First-principles data

| formula | symmetry | case | theory | remark | result | lab value |
|---|---|---|---|---|---|---|
| Br2 Ca1 Cl2 Mg1 | Cm, monoclinic | - | PBE+D3(BJ) | - | formation energy -2.12 eV/atom | - |
| Ge2 N8 Si3 Sn1 | Pm, monoclinic | - | PET-OMat-S (machine-learned potential) | without LO-TO splitting | highest zone-center phonon frequency 1016 cm-1 | - |
| Ba3Sr2Cr5O14 | P-3m1 | - | PBE+U | - | net magnetic moment 0.00 μB/atom | - |
| Be4 Br3 I5 | P1, triclinic | - | PET-MAD-S 1.6+D3(BJ) (machine-learned potential) | - | volume 31.7 Å³/atom | - |
| Mg2 O3 Zn1 | P-3m1, trigonal | -0.5% biaxial strain in the (11-20) plane | SCAN | - | hole mass (harmonic mean over directions) 1.105 m_e | - |
| As3 Nb8 P5 | Cm, monoclinic | - | DFT-PBE | doubtful: the average over energy may be far from the value at the Fermi level itself, and can even change the other way | density of states within about 0.4 eV of the Fermi level 0.290 states/eV per atom | - |
| Hf2VN3 | I4/mmm | - | MACE-MPA-0 (machine-learned potential) | - | lowest optical phonon at the zone centre (negative if imaginary) 96.57 cm⁻¹ | - |
| Co1 Si4 W1 | P4/mmm, tetragonal | - | DFT-PBEsol | - | density of states within about 0.2 eV of the Fermi level 0.292 states/eV per atom | - |
| SiC | Cm | - | DFT-PBE | - | volume 10.7 Å³/atom | SiC (24-layer polytype, R3m): volume 10.37 Å³/atom (diffraction) |
| Pt5 Th1 | P6/mmm, hexagonal | - | DFT (LDA) | - | density of states within about 0.2 eV of the Fermi level 0.756 states/eV per atom | - |
| 6H-ZnSe | P63mc, hexagonal | started as P63mc | DFT-PBEsol | - | bulk modulus 65 GPa | ZnSe (zincblende, F-43m): bulk modulus 62 GPa (ultrasonic) |
| Hf2 Se6 Ta1 | P-3m1, trigonal | +4.5% shear strain between [11-20] and [1-100] | optB88-vdW | - | density of states within about 0.2 eV of the Fermi level 0.282 states/eV per atom | - |
| Ca1 O6 Sr1 Ti2 | I-42m, tetragonal | -1.2% biaxial strain in the (001) plane | MACE-MPA-0 (machine-learned potential) | - | energy relative to the unstrained cell 3.195 meV/atom; mean in-plane stress, positive in tension -3.647 GPa | - |
| Lu2Pd2Si | P4/mbm | - | DFT-PBEsol | - | formation energy -0.77 eV/atom | - |
| Cd1 Hg1 S1 Se1 | P3m1, trigonal | +1.5% uniaxial strain along [11-20], other dimensions held | DFT-PBE | - | mean distance to the nearest neighbour 2.633 Å; shortest distance from Se to its first shell of neighbours 2.693 Å; longest distance from Se to its first shell of neighbours 2.714 Å | - |
| Fe6 Mn1 Pd1 Pt2 | P4mm, tetragonal | +1% uniaxial strain along [001], other dimensions held | DFT-PBEsol | - | mean distance to the nearest neighbour 2.533 Å; shortest distance from Mn to its first shell of neighbours 2.401 Å; longest distance from Mn to its first shell of neighbours 2.403 Å | - |